Simulation summary

1. PbSi3 (P-3m1): PBEsol density of electronic states g(E) within roughly 0.2 eV on either side of the Fermi level 0.176 states/eV per atom
2. AgCuGa (I4mm): MS2 density of electronic states g(E) within roughly 0.2 eV on either side of the Fermi level 0.236 states/eV per atom, ⟨vF⟩ 11.41 10⁵ m/s
3. hexagonal rhenium diboride (P6_3/mmc), -2% uniaxial strain parallel to [1-100]: PET-OMat-S (machine-learned potential) (remark: without LO-TO splitting) top zone-centre optical mode 780 cm-1
4. B32 LiIn: optB88-vdW formation energy -0.3 eV per atom
5. Nb5C2N3 (R-3m): MACE-MPA-0 (machine-learned potential) mean atomic volume 11 Å3/atom
6. Rb2SCl3I3 (R3m): PBEsol formation energy -0.9 eV per atom
7. Hg2Mn3O5 (I4/mmm): PBEsol (remark: doubtful) largest atomic spin magnetic moment 4.038 Bohr magnetons
8. strontium digallide (SrGa2) (P6/mmm), under uniaxial strain of -4.5% in the [1-100] direction, other dimensions fixed: SCAN (remark: doubtful) energy relative to the unstrained structure 23.35 meV atom⁻¹
9. MnCoPtPd (Pmm2): PBEsol density of electronic states g(E) within roughly 0.4 eV on either side of the Fermi level 1.039 states/eV per atom, largest atomic spin magnetic moment 3.568 Bohr magnetons
10. BiNbSe4, atomically thin sheet, -0.75% in-plane uniaxial strain perpendicular to the shortest lattice vector: PBE energy relative to the unstrained structure 0.481 meV atom⁻¹, σ2D (uniaxial, tensile positive) -0.458 N/m
11. BST 50/50 (BaSrTi2O6) (P4mm): AM05 calculated band gap 1.8 eV [observed: Ba0.5Sr0.5TiO3 (alloy, Pm-3m): optical gap 3.2 eV (film, spin-coated at 8000 rpm on Si, annealed at 850 C, Tauc plot from reflectance)]
12. LiCuPbN2 (P-4m2), at p = 4 GPa: PBEsol (remark: doubtful) density of electronic states g(E) within roughly 0.2 eV on either side of the Fermi level 0.141 states/eV per atom
13. CuAg2AuSn2 (P-3m1): r2SCAN density of electronic states g(E) within roughly 0.2 eV on either side of the Fermi level 0.336 states/eV per atom
14. SnGeSiN4 (Cm), +0.5% (001) biaxial strain: PBEsol a-axis length 10.25 Å, lattice parameter b 5.968 Å, length of lattice vector c 5.907 Å, density 6.203 g cm⁻³, mean NN distance 1.908 Å, shortest N–neighbor distance in the first coordination shell 1.778 Å
15. La2YLuO6 (P3m1), at p = 1.5 GPa: HSE06@PBE calculated Eg (direct) 5.710 eV
16. HfZr7N8 (C2/m), -2.25% (001) biaxial strain: MACE-MPA-0 (machine-learned potential) energy relative to the unstrained structure 15.96 meV atom⁻¹, average in-plane normal stress (+ tensile, − compressive) -9.589 GPa
17. Pb2SeSO6 (Pm), +2% (010) biaxial strain: PBEsol energy relative to the unstrained structure 3.507 meV atom⁻¹, average in-plane normal stress (+ tensile, − compressive) 1.870 GPa
18. NiAs-type MoN (P63/mmc): PBE+rVV10L density of electronic states g(E) within roughly 0.2 eV on either side of the Fermi level 0.473 states/eV per atom, ⟨vF⟩ 6.869 10⁵ m/s
19. InGa5N6 (Cm): HSE06@PBE calculated Eg (direct) 2.386 eV
20. Ru2Nb3N5 (R-3m): PBE mean atomic volume 10 Å3/atom
21. tin(IV) oxide (SnO2) (P6_222): PBEsol calculated band gap 2.0 eV [observed: SnO2 (P42/mnm): band gap 3.6 eV (300 K, optical)]
22. SnSF2 (P4/mmm): AM05 Debye temperature from elastic constants 328.8 K
23. 1T-palladium ditelluride, +0.8% (0001) biaxial strain: MACE-MPA-0 (machine-learned potential) mean atomic volume 26 Å3/atom [observed: unstrained PdTe2 (P-3m1): volume 23.90 Å³/atom (113 K, diffraction)]
24. Al3InP4 (P-43m), under uniaxial strain of +1% in the [001] direction, other dimensions fixed: PET-OMAD-S (machine-learned potential) (remark: without LO-TO splitting) top zone-centre optical mode 415 cm-1